First-principles data

Compound & Space group & Case & measured & Functional & Remark & Result \\
\hline
hexagonal Mo$_2$N$_3$W & No. 187 & (11$\bar{2}$0)-oriented surface, t$_{film}$ = 8.5 Å & - & DFT-PBE & doubtful: it includes the strain energy of another functional's geometry & surface energy per unit area 1.81 J m⁻² \\
rhombohedral GaInS$_3$ & No. 161 & - & GaInS3 (P61): band gap 2.73 eV (imaging spectroscopic ellipsometry) & DFT-HSE06 & - & calculated energy gap 1.39 eV \\
orthorhombic Hf$_2$NbO$_8$Ti & No. 47 & - & - & rSCAN & - & calculated energy gap 0.00 eV \\
trigonal Pt$_3$Se$_5$Te & No. 156 & point defect P$_{Se}$ (site 2 of 5), 1 of 20 replaced & - & PBE+D3(BJ) & - & average DOS within approximately ±0.4 eV of the Fermi level 0.291 states/eV per atom \\
YNi2B2C & I4/mmm & - & - & DFT-PBEsol & - & average DOS within approximately ±0.4 eV of the Fermi level 0.390 states/eV per atom \\
tetragonal ordered Mg$_{0.5}$Zn$_{0.5}$O & No. 123 & neutral point defect V$_{Zn}$, calculated in a cell of 32 atoms & - & DFT-r2SCAN & - & average outward relaxation of the first-neighbor shell around the defect 0.134 angstrom; maximum atomic displacement in the host lattice 0.139 angstrom \\
Cs2PdBr4 & P4/mmm & - & - & DFT-r2SCAN & - & formation energy per atom -1.50 eV atom⁻¹ \\
RuCoNi & P3m1 & (11-20) surface, 3.8 Å film & - & DFT-PBEsol & - & mean NN distance 2.351 angstrom; vertical distance between the film's topmost and bottommost nuclei 2.408 angstrom; shortest interatomic contact 2.247 angstrom \\
MgCdZnO3 & P3m1 & - & - & DFT (LDA) & - & calculated energy gap between occupied and unoccupied states 0.059 eV \\
orthorhombic osmium diboride & No. 59 & (100)-oriented surface, t$_{film}$ = 7.2 Å & - & DFT-PBE & - & mean NN distance 1.901 angstrom; vertical distance between the film's topmost and bottommost nuclei 5.679 angstrom; shortest interatomic contact 1.724 angstrom \\
orthorhombic MoN$_3$Nb$_2$ & No. 63 & - & - & DFT (LDA) & - & Debye temperature from elastic wave velocities 732.8 K \\
ordered In$_{0.5}$Ga$_{0.5}$S & - & point defect Pb$_{Ga}$ in a sheet, 1 of 9 replaced & - & DFT (LDA) & doubtful & total spin moment per cell 0.500 μB; maximum local spin moment 0.148 μB \\
hexagonal CrSe$_2$Te$_2$V & No. 187 & neutral point defect Te$_{Cr}$, supercell size: 24 atoms, reference: pure elements & - & rev-vdW-DF2 & - & energy of formation 3.50 eV \\
wurtzite HgSe & P63mc & (11-20) surface, 8.9 Å film & - & DFT-r2SCAN & - & surface energy per unit area 0.14 J m⁻² \\
zinc-blende GaP & F-43m & - & bulk modulus 87.4 GPa (zincblende, EXAFS) & PET-MAD-S 1.6 (machine-learned potential) & - & bulk modulus 78 GPa \\
rhombohedral InSbTe$_3$ & No. 160 & sheet, thickness 1 layer & - & PBE+D3(BJ) & - & formation energy per atom -0.10 eV atom⁻¹ \\
monoclinic HfO$_4$Sn & No. 12 & (100)-oriented surface, t$_{film}$ = 10.5 Å & - & DFT-r2SCAN & - & mean NN distance 2.044 angstrom; vertical distance between the film's topmost and bottommost nuclei 8.741 angstrom; shortest interatomic contact 2.029 angstrom \\
trigonal SSeZr & No. 156 & sheet, thickness 1 layer & - & PBE+D3(BJ) & - & cleaving energy 0.43 J m⁻² \\
tetragonal AsNa$_3$Se$_4$ & No. 114 & (100)-oriented surface, t$_{film}$ = 18.6 Å & - & DFT-PBE & - & surface energy per unit area 0.21 J m⁻² \\
orthorhombic IrPtSi$_2$ & No. 31 & (100)-oriented surface, t$_{film}$ = 5.3 Å & - & DFT-PBEsol & - & mean NN distance 2.348 angstrom; vertical distance between the film's topmost and bottommost nuclei 3.398 angstrom; shortest interatomic contact 2.318 angstrom \\
Al2NP & R-3m & (11-20) surface, 4.7 Å film & - & DFT-PBEsol & - & workfunction 4.80 eV \\
hexagonal NbSSe & No. 186 & - & - & rev-vdW-DF2 & - & formation energy per atom -1.05 eV atom⁻¹ \\
monoclinic KSbSe$_2$ & No. 13 & (001)-oriented surface, t$_{film}$ = 18.8 Å & - & HSE06@PBE & - & IP 5.32 eV \\
trigonal ordered AlP$_{0.5}$As$_{0.5}$ & No. 156 & - & - & optB86b-vdW & - & calculated largest energy gap near the Fermi level 1.296 eV; calculated energy gap between occupied and unoccupied states 1.296 eV \\